Simulation summary

Within r²SCAN+rVV10, Be2Sr2LiN3 (space group Immm) is found to have a net magnetic moment μ of 0.00 μ_B/atom. Within r²SCAN+rVV10, CaICl (calcium chloride iodide) (space group R-3m) is found to have a net magnetic moment μ of 0.00 μ_B/atom. VMnCoGa (space group F-43m) was studied in PBE, where its net magnetic moment μ equals 0.00 μ_B/atom. Experimentally, VMnCoGa (alloy, Fm-3m) has a saturation moment per atom of 0.0925 μB (5 K, magnetization). Within r2SCAN, In3Hg3Ca2 (space group Im-3m) is found to have a net magnetic moment μ of 0.00 μ_B/atom. Within HSE06, cubic perovskite HgCsF3 is found to have a net magnetic moment μ of 0.00 μ_B/atom. Within PBE, FeY6Sb2 (space group P-62m) is found to have a net magnetic moment μ of 0.06 μ_B/atom. Within r2SCAN, AgNdCl4 (space group I4_1/a) (remark: 4f moments left out) is found to have a net magnetic moment μ of 0.00 μ_B/atom. NbO2 (space group Immm) was studied in r²SCAN+D4, where its net magnetic moment μ equals 0.00 μ_B/atom.